First-principles data

Within PET-OMAD-S (machine-learned potential), CoNi₂RuSi₈ [Cmmm] (under 12 GPa pressure) is found to have a volume of 12.5 Å³ per atom. Within SevenNet-l3i5 (machine-learned potential), ordered Ta₀.₅Nb₀.₅SbO₅ [Pm] is found to have an energy of formation of -1.92 eV per atom. Within r2SCAN, a sheet of Ti2SSe3 (+1.5% uniaxial strain in its plane, at right angles to a shortest lattice vector, other dimensions held) (remark: doubtful) is found to have a density of states within about 0.2 eV of the Fermi level of 0.181 states/eV per atom. Ir₅PtW₆ [Pmm2] (under 2.5 GPa pressure) was studied in PBE, where its calculated band gap equals 0.00 eV. C₅VZr₄ [R-3m] was studied in PBE (remark: doubtful: it includes the strain energy of another functional's geometry), where its energy of formation equals -0.78 eV per atom. BaCoS₄Sn [I-4] was studied in SevenNet-0 (machine-learned potential), where its volume equals 26.1 Å³ per atom. Within PBE, Co₆Fe₆NiPt [P4mm] (ε_[100] = +1.5%, uniaxial) is found to have a net moment of 2.01 μB per atom. A sheet of W2S3Se was studied in PBE (remark: doubtful), where its ionization potential equals 5.22 eV. Within AM05+U, BiO₆Sc₂Ti [R32] (remark: doubtful) is found to have a density of states within about 0.2 eV of the Fermi level of 0.233 states/eV per atom and a spin polarisation near the Fermi level of 23.00 %. AlN₂W [R-3m] was studied in PET-MAD-S 1.6 (machine-learned potential), where its volume equals 9.1 Å³ per atom. As measured, GeO2 (P3221) has a formation enthalpy of -537.6 kJ/mol (hexagonal). Within r2SCAN, quartz-type GeO₂ (remark: doubtful: it includes the strain energy of another functional's geometry) is found to have an energy of formation of -1.75 eV per atom. Within LDA, Ag₂InS₄Y [I-4] is found to have a bulk modulus of 67 GPa. Within TPSS, AsBaNi₂P [P4mm] ((100)-layered antiferromagnetic order) is found to have a net moment of 0.00 μB per atom. GeSi₂ [Imm2] was studied in AM05, where its calculated band gap equals 0.49 eV. ordered Ba₀.₅Ca₀.₅O [P-6m2] was studied in PBEsol, where its mean electron mass equals 0.61 electron masses. Experiment gives unstrained Ir3Ta (Pm-3m) a volume of 14.67 Å³/atom (diffraction). Cu3Au-type Ir₃Ta (+2.25% (001) biaxial strain) was studied in SCAN, where its volume equals 14.7 Å³ per atom. Experimentally, OZn (P63mc) has a static permittivity of 9 (300 K, bulk). Within PBE+D3(BJ), OZn [P6₃/mmc] (remark: doubtful) is found to have a static permittivity of 11.3. Fe₃P₄Pt₃Sc [Amm2] (FM) was studied in PBEsol (remark: doubtful: it includes the strain energy of another functional's geometry), where its energy of formation equals -0.73 eV per atom. Within HSE06@PBE, ordered Hf₀.₅Zr₀.₅GeO₄ [P422] (+2.4% (001) biaxial strain) is found to have a calculated smallest direct gap of 5.428 eV. Within GW (G0W0@PBE), cubic BiLi₃ (-1.2% (001) biaxial strain) is found to have a calculated smallest direct gap of 1.912 eV. AgBiSeTe [R3m] was studied in PBE+D3(BJ), where its energy of formation equals -0.21 eV per atom. In3GaSe3S [P3m1] (at 4 GPa) was studied in PBEsol+D3, where its mean electron mass equals 0.08 electron masses. Within PBE, ordered CaW₀.₅Mo₀.₅O₄ [C2] (+0.5% (010) biaxial strain) is found to have a longest distance from O to its first shell of neighbours of 1.935 Å and a strain normal to the (010) plane of -0.718 %. Within PET-OMAD-S (machine-learned potential), GaMg₂P₄V [I-4] (+2% (100) biaxial strain) (remark: without LO-TO splitting) is found to have a top optical phonon of 413 cm⁻¹.